At the PET-OMat-S (machine-learned potential) level, SnCdPb2Te4 (No. 67) shows a polycrystalline transverse sound velocity of 1.607 km s⁻¹ and a Debye characteristic temperature from elastic data of 166.2 K.
According to HSE06, BaCuZnGe2 (I-4m2) has a theoretical band-gap energy of 0.00 eV.
At the mBEEF level, Cd6HfO8 (Fm-3m) (at 2 GPa) shows an atomic volume of 13.9 A^3/atom.
At the r2SCAN level, K2PdSe2 (Cmc21) (on the lattice of K2PdS2) (remark: doubtful) shows a 589 nm reflectivity of 30.66 % and an imaginary part of the refractive index at 589 nm of 0.597.
At the HSE12s level, HgKCl3 (No. 221) shows an incompressibility of 34 GPa.
At the OFR2 level, LuAg7O12 (Im-3) shows a mean density of states in a window of roughly ±0.4 eV centred on E_F of 0.349 states/eV per atom.
According to PBEsol, Bi2PrLi3 (No. 164) has an atomic volume of 23.0 A^3/atom. Measurements on Bi2PrLi3 (P-3m1) find a volume of 23.38 Å³/atom (200 K, diffraction).
At the PBEsol level, Ag2Ni3Co5 (No. 38) (lattice parameters set to Co5Ni3Cu2 values) shows a mean nearest-neighbour distance of 2.386 Å and an average distance from the Ag site to its 12 nearest neighbors of 2.494 Å.
At the r2SCAN level, RhYH6 (No. 166) shows an orientationally averaged effective hole mass (harmonic average) of 0.265 m_0.
At the mBEEF level, ScSb (Pm-3m) shows an E_f of -0.67 eV/atom. Experimentally, ScSb (Fm-3m) has a formation enthalpy of -1.161 eV/atom (298 K, direct synthesis calorimetry).
According to evGW@r2SCAN, Ti3La4O12 (No. 148) (under biaxial strain of -0.8% in the (0001) plane) has a theoretical E_g^dir of 5.728 eV. Experimentally, unstrained Ti3La4O12 (R-3) has a band gap of 3.9 eV (powder, diffuse reflectance).
According to PBEsol, Mg4AgAl3 (P4/mmm) has a mean density of states in a window of roughly ±0.2 eV centred on E_F of 0.371 states/eV per atom.
At the OFR2 level, TaCo2Al (Fm-3m) shows an atomic volume of 12.8 A^3/atom.
At the r2SCAN level, Cd3Ag2Zn2P4 (P-3m1) shows an atomic volume of 19.2 A^3/atom.
According to TASK, SrHOBr (No. 186) has an orientationally averaged effective hole mass (harmonic average) of 1.661 m_0.
At the HSE06 level, CoOsZr2 (No. 166) (under biaxial strain of +3% in the (110) plane) (remark: not the ground state) shows a net spin moment of 0.00 Bohr magnetons per atom.
According to mBEEF, Mo2Au (I4/mmm) (at 5 GPa) has a mean density of states in a window of roughly ±0.2 eV centred on E_F of 0.639 states/eV per atom and an average Fermi velocity of 5.927 10⁵ m/s.
According to r2SCAN, Al2In (No. 164) has a lowest ω_opt(Γ) (< 0 if imaginary) of 44.78 cm^-1.
At the r2SCAN level, AgCsO2 (No. 47) shows a theoretical band-gap energy of 0.80 eV.
At the PBEsol level, LuAsO4 (No. 125) shows an E_f of -2.39 eV/atom.
At the LDA level, ordered Cd0.25Hg0.75Te (No. 121) shows an atomic volume of 33.1 A^3/atom.
According to PBEsol+U+SOC, beta-CdUO4 (ε_[001] = +0.8%, uniaxial) has a theoretical E_g^dir of 2.572 eV.
At the PBEsol level, MgGeSbAs (C2) (C2 order with 67% unlike pairs) shows a total energy with respect to the I212121-ordered phase of -0.009 meV/atom.
According to PBEsol, Ir10VTa (No. 44) has a mean density of states in a window of roughly ±0.4 eV centred on E_F of 0.865 states/eV per atom.